C31H34Co3O6P3 in P1 was studied in HSE06, where its calculated band gap equals 3.2 eV.
BaDy2MnO5 in Pnma was studied in HSE06 (remark: 4f levels left out), where its calculated band gap equals 2.9 eV.
CuSI in C2/m was studied in HSE06, where its calculated band gap equals 0.0 eV.
Cd4OF6 in P42/nmc was studied in HSE06, where its calculated band gap equals 3.7 eV.
Within HSE06, TlZrS2Cl in P21/m is found to have a calculated band gap of 1.9 eV.
Within GW (G0W0@r2SCAN), M'-TbTaO4 (remark: 4f levels left out) is found to have a calculated band gap of 6.3 eV. When TbTaO4 (C2/c) is measured, the band gap is 4.0 eV (optical transmittance).
C8H16N2O4 in P21/c was studied in HSE06, where its calculated band gap equals 6.4 eV.
Within r2SCAN, Ni8ZnGe2 in Immm is found to have a calculated band gap of 0.0 eV.